Simulation summary

Task: estimate the LAK result for h-BN (space group P63/mmc) (remark: doubtful: it includes the strain energy of another functional's geometry).
Answer: formation energy -1.40 eV per atom
In experiments on it, the formation enthalpy is -254.4 kJ/mol, or -1.318 eV/atom (hexagonal, 298 K).

Q: What does PET-OMat-S (machine-learned potential) give for Cu1 Fe1 Nd1 Si3 (space group P-6m2, #187)?
A: The formation energy is -0.37 eV per atom.

Task: estimate the DFT (PBE) result for Ge1 Hf1 O8 Pb1 Si1 (space group Imm2, #44) (remark: doubtful: it includes the strain energy of another functional's geometry).
Answer: formation energy -1.91 eV per atom

Task: estimate the DFT (PBEsol) result for Ag2 As1 Ba1 P1 (space group I4mm, #107).
Answer: formation energy -0.48 eV per atom

Task: estimate the AM05 result for Bi1 S1 Zn1 (space group Pnma, #62) (remark: doubtful: it includes the strain energy of another functional's geometry).
Answer: formation energy -0.19 eV per atom

Q: What does DFT (PBE) give for Ni2 Si3 (space group P-3m1, #164)?
A: The formation energy is -0.23 eV per atom.

Q: What does DFT (PBEsol) give for Ir1 Mo6 Pt1 (space group Pm-3, #200)?
A: The formation energy is -0.11 eV per atom.

Task: estimate the PBE+D3(BJ) result for LiAlCl4 (space group P-4m2).
Answer: formation energy -1.45 eV per atom

Task: estimate the MACE-MPA-0 (machine-learned potential) result for C2 Hf1 Nb1 (space group P-6m2, #187).
Answer: formation energy -0.56 eV per atom

Q: What does DFT (PBEsol) give for Co1 In3 Ni2 (space group Cmmm, #65)?
A: The formation energy is -0.14 eV per atom.

Task: estimate the DFT (PBEsol) result for PbSiO3 (space group Pm-3m).
Answer: formation energy -1.88 eV per atom
As measured, PbSiO3 (P2/c) has a formation enthalpy of -1145 kJ/mol, or -2.373 eV/atom (298.15 K, critical evaluation of thermochemical measurements).

Q: What does rSCAN give for Al2 Ba3 O8 Ti1 (space group Cm, #8) (remark: doubtful: it includes the strain energy of another functional's geometry)?
A: The formation energy is -3.02 eV per atom.